| Formula | Symmetry | Case | Theory | Remark | Total magnetic moment per atom [Bohr magnetons per atom] | lab value |
|---|---|---|---|---|---|---|
| triclinic WNiO4 | P-1 | - | DFT-PBEsol | not the ground state; doubtful: two programs disagree under PBEsol | 0.33 | - |
| cubic PtFe7 | Im-3m | on the lattice of Fe7Ni | DFT (LDA) | - | 1.83 | - |
| trigonal Bi2MnO6 | P-31m | - | DFT (r2SCAN) | not the ground state | 0.32 | - |
| trigonal Al2Ir3Fe | P-3m1 | - | HISS | - | 0.76 | - |
| D022 Pt3V | - | +3% biaxial strain in the (100) plane, other dimensions held | BEEF-vdW | - | 0.22 | unstrained Pt3V (I4/mmm): saturation moment per atom 0.025 μB (4.2 K, high-field magnetization to 150 kOe) |
| rhombohedral RuLi2Br6 | R-3 | - | rVV10 | - | 0.22 | - |
| tetragonal PtPdFe2 | I-4m2 | - | DFT (LDA) | - | 1.61 | - |
| monoclinic Ni4PtFe | P2/m | - | hybrid DFT (HSE06) | - | 1.21 | - |
| cubic CoPtSi | F-43m | on the lattice of PtPdSi | TM | - | 0.01 | - |
| orthorhombic MnSr2O3 | Immm | +1% uniaxial strain along [010], other dimensions held | DFT (LDA) | - | 0.58 | - |
| tetragonal Pt8Co | I4/mmm | - | vdW-DF2 | - | 0.44 | - |
| L10 FePt | P4/mmm | - | WC | - | 1.59 | net moment 1.7 μB/atom |
| monoclinic Ni10PtFe | C2/m | -0.8% uniaxial strain along [010] | DFT-PBEsol | - | 0.79 | - |
| monoclinic MoZrSe4 | C2/m | - | optB86b-vdW | - | 0.14 | - |
| tetragonal InMn2CuS4 | I-42m | - | B3LYP | - | 0.00 | - |
| cubic Co4N | Pm-3m | +2.4% biaxial strain in the (001) plane | rVV10 | - | 1.27 | - |
| inverse spinel Fe3O4 | - | +3% uniaxial strain along [001], other dimensions held | hybrid DFT (HSE06) | - | 2.00 | unstrained Fe3O4 (cubic, Fd-3m): saturation moment per atom 0.571 μB |
| trigonal HfMnN2 | P3m1 | on the lattice of ZnHfN2 | DFT-PBEsol | - | 0.80 | - |
| orthorhombic MnSe | Cmc21 | - | r²SCANh | - | 0.00 | - |
| cubic Cu4NbIn | F-43m | - | hybrid DFT (HSE06) | - | 0.33 | - |
| Cr3WSb8 | P422 | -3.6% biaxial strain in the (110) plane, other dimensions held | hybrid DFT (HSE06) | - | 0.84 | - |
| triclinic Al2MnS2Se2 | P1 | - | M08-HX | - | 0.71 | - |
| MnPb2 | I4/mcm | +1.5% shear strain between [110] and [001] | DFT (LDA) | - | 0.00 | - |
| Heusler MnCo2Sb | - | at 1.5 GPa | SCAN+rVV10 | - | 1.50 | - |